Computed values

| Compound | Symmetry | Case | Method | Remark | Result | experiment |
|---|---|---|---|---|---|---|
| Pb3SnS4 | P4/mmm | (110)-plane biaxial strain: +1.6% | PBE0 | - | calculated Eg (direct) 0.340 eV | - |
| Pd4PtGe | P-6m2 | - | MACE-MPA-0 (machine-learned potential) | without LO-TO splitting | ω_max(Γ) 212 cm-1 | - |
| InAl3O6 | Cm | -0.5% biaxial strain in the (001) plane | DFT-PBE | - | calculated Eg (direct) 3.346 eV | - |
| Rb4IrAuC4 | P-3m1 | - | DFT-PBEsol | doubtful: it includes the strain energy of another functional's geometry | formation enthalpy 0.21 eV/atom | - |
| PbO | Pmn21 | (010)-plane biaxial strain: +1.6% | rev-vdW-DF2 | - | d_max from Pb to its first coordination shell 2.390 angstrom; strain along the (010) plane normal -1.097 % | - |
| Hf2SnS6 | - | sheet | DFT-r2SCAN | - | ionization potential (IP) 6.84 eV | - |
| CdTe | P63/mmc | - | DFT-PBE | - | volumetric mass density 6.853 g cm⁻³; mean NN distance 3.075 angstrom; a-axis lattice constant 4.337 angstrom; lattice parameter c 7.139 angstrom; shortest interatomic distance involving Cd 3.075 angstrom | CdTe (F-43m): density 5.854 g/cm³ (single crystal, 293 K) |
| rock-salt CrN | Fm-3m | - | DFT (LDA) | not the ground state | magnetization M 0.61 μ_B/atom | - |
| ordered Na2S0.5Se0.5 | P4/mmm | ε_biax = +2% in the (001) plane, all other strains zero | GW (G0W0 from PBE) | - | calculated band gap Eg 3.76 eV | - |
| TaVC | P3m1 | - | PET-OMat-S (machine-learned potential) | - | elastic stiffness constant C44 70.74 GPa; Poisson's ratio (Voigt–Reuss–Hill average) 0.315; longitudinal sound velocity vl (polycrystalline) 5.653 km/s; transverse sound velocity vt of the polycrystalline aggregate 2.939 km/s; Debye temperature from elastic wave velocities 422.0 K | - |
| cubic SrSnO3 | Pm-3m | - | PBE0@PBE | - | calculated band gap Eg 3.36 eV | SrSnO3 (Pnma): band gap 3.9 eV (powder, 295 K, UV-Vis-NIR reflectance) |
| Al8C3Si3 | Cm | ε_biax = +2% in the (001) plane, all other strains zero | PET-OMat-S (machine-learned potential) | - | E_strain 8.325 meV/atom; average of the two in-plane principal stresses (tension taken as positive) 3.984 GPa | - |
| t-ZrO2 | - | (110)-plane biaxial strain: +1% | DFT-PBEsol | - | static dielectric constant κ 62.3 | unstrained ZrO2 (tetragonal, P42/nmc): static permittivity 26 (ceramic, 298 K, at 100 kHz) |
| Tl4PbTe3 | I4/mcm | (001)-plane biaxial strain: +1.5% | PBE0 | - | calculated Eg (direct) 1.257 eV | unstrained Tl4PbTe3 (tetragonal, I4/mcm): band gap 0.19 eV (single crystal, ellipsometry / UV-vis diffuse reflectance) |
| Na2ClBr | R-3m | +2% biaxial strain in the (10-10) plane | DFT-PBE | - | static dielectric constant κ 7.3 | - |
| ordered In0.5Al2.5NAs2 | Pmm2 | - | SevenNet-l3i5 (machine-learned potential) | doubtful: it relaxed to a cell whose proportions differ from the given one's by over 8% | lowest q = 0 optical phonon frequency ν_opt (minus sign if imaginary) 46.93 cm-1 | - |
| Cs2AgBiBr6 | P4/mmm | - | DFT-PBEsol | - | V/N 36.0 Å³ per atom | - |
| Nb2VN3 | P-6m2 | - | DFT (LDA) | - | near-Fermi-level density of states (DOS, window half-width ≈ 0.2 eV) 0.155 states/eV per atom | - |
| Li2AuGe | F-43m | - | DFT-PBEsol | - | near-Fermi-level density of states (DOS, window half-width ≈ 0.2 eV) 0.255 states/eV per atom; Fermi-surface average of vF 9.845 10⁵ m/s | - |
| SrZnO2 | Pnma | - | PBE+D4 | - | average electron effective mass 0.31 m_e | - |
| Ga2SiO5 | Pnnm | +1% biaxial strain in the (010) plane, other dimensions held | HSE06@PBE | - | calculated Eg (direct) 4.806 eV | - |
| MoNbCrN3 | Imm2 | - | optB88-vdW | - | magnetization M 0.45 μ_B/atom | - |
| orthorhombic GeS | - | - | DFT (LDA) | doubtful: it includes the strain energy of another functional's geometry | relative energy (rocksalt phase = 0) 6.88 meV/atom | - |
| ordered W0.75Mo0.25O3 | P4 | (100)-plane biaxial strain: -3% | DFT-PBEsol | - | lattice parameter c 7.684 angstrom; volumetric mass density 6.789 g cm⁻³; mean NN distance 1.818 angstrom; smallest first-neighbour distance of molybdenum 1.734 angstrom; d_max from Mo to its first coordination shell 1.898 angstrom; strain along the (100) plane normal 0.944 % | - |
| Y2ScInN4 | R3m | -4.5% biaxial strain in the (0001) plane, other dimensions held | DFT-PBEsol | - | reciprocal of the direction-averaged inverse hole effective mass 0.405 m_e; E_strain 83.85 meV/atom; average of the two in-plane principal stresses (tension taken as positive) -24.94 GPa | - |
| cubic spinel CdCr2O4 | - | - | HSEsol | - | highest spin magnetic moment among all atomic sites 2.488 μB | - |
| AgCu2Ti | F-43m | - | revPBE | - | near-Fermi-level density of states (DOS, window half-width ≈ 0.2 eV) 0.904 states/eV per atom; Fermi-surface average of vF 2.991 10⁵ m/s | - |
| InBN2 | R3m | - | DFT-PBE | - | reciprocal of the direction-averaged inverse hole effective mass 0.308 m_e | - |
| β-cristobalite SiO2 | Fd-3m | -2.4% [001] uniaxial strain | non-SCC DFTB (tight binding) | - | E_strain 2.455 meV/atom; axial stress under uniaxial loading (tensile positive) -1.955 GPa | - |
| ordered Sc0.25Al0.75N | Cm | - | DFT-PBEsol | - | V/N 11.3 Å³ per atom | - |
| HfCrN | Cmmm | - | DFT-PBE | - | near-Fermi-level density of states (DOS, window half-width ≈ 0.2 eV) 0.821 states/eV per atom; electron spin polarization in an energy window around EF 10.01 %; highest spin magnetic moment among all atomic sites 0.787 μB | - |
| NbW2MoS5Te3 | Pm | -2% biaxial strain in the (001) plane | DFT (LDA) | - | near-Fermi-level density of states (DOS, window half-width ≈ 0.4 eV) 0.372 states/eV per atom; E_strain 9.817 meV/atom; average of the two in-plane principal stresses (tension taken as positive) -4.231 GPa | - |